Calculations on ScIn2YN4 (space group P3m1) with r²SCAN yield a volume of 15.8 Å3/atom.

Calculations on perovskite YLaO₃ with GGA-PBE yield a volume of 15.5 Å3/atom.

With r²SCAN, we obtain for Ga₂NAs (space group P3m1, #156) a volume of 16.8 Å3/atom.

Calculations on wurtzite MgTe with GGA-PBEsol yield a volume of 33.3 Å3/atom. Experiment gives it a volume of 33.00 Å³/atom (diffraction).

With AM05, we obtain for MgY2Se4 (space group Fd-3m) a volume of 27.7 Å3/atom.

With GFN1-xTB (tight binding), we obtain for B₄N₃As (space group Imm2, #44) (remark: doubtful: it relaxed to a cell whose proportions differ from the given one's by over 8%) a volume of 10.2 Å3/atom.

Calculations on Ni₃Co₅Fe₈ (space group P2/m, #10) ((001) plane strained biaxially by -1.6%) with EAM (force field) (remark: doubtful: it relaxed to a cell whose proportions differ from the given one's by over 8%) yield a volume of 11.3 Å3/atom.

Calculations on WNi₂CoO₆ (space group R3, #146) (pressure: 2 GPa) with PET-OMat-S (machine-learned potential) yield a volume of 10.7 Å3/atom.

With DFT-LDA, we obtain for Bi₂SbTe₃ (space group P3̄m1, #164) a volume of 30.7 Å3/atom.

With GGA-PBEsol, we obtain for ZrHfO₄ (space group P4/mmm, #123) a volume of 10.7 Å3/atom.

Calculations on NbTi₄CrN₆ (space group P3̄m1, #164) (uniaxial strain ε = -0.5% along [0001]) with PET-OMat-S (machine-learned potential) yield a volume of 9.7 Å3/atom.

With GGA-PBE, we obtain for NbTaN₂ (space group Pmm2, #25) (Pmm2-ordered, unlike-pair fraction 17%) a volume of 10.9 Å3/atom.

With GGA-PBE, we obtain for NbZrO4 (space group P-4m2) a volume of 11.1 Å3/atom.

Calculations on Sr3P4 (space group Fdd2) (+4.5% uniaxial strain along [001]) with GGA-PBEsol yield a volume of 25.8 Å3/atom. As measured, unstrained Sr3P4 (Fdd2) has a volume of 25.90 Å³/atom (diffraction).

With PBE+D3(BJ), we obtain for NbWS₂Se₂ (space group P3m1, #156) ((0001) plane strained biaxially by -1.5%) a volume of 18.8 Å3/atom.

Calculations on HgCdTe₂ (space group P4/mmm, #123) with LAK yield a volume of 30.7 Å3/atom.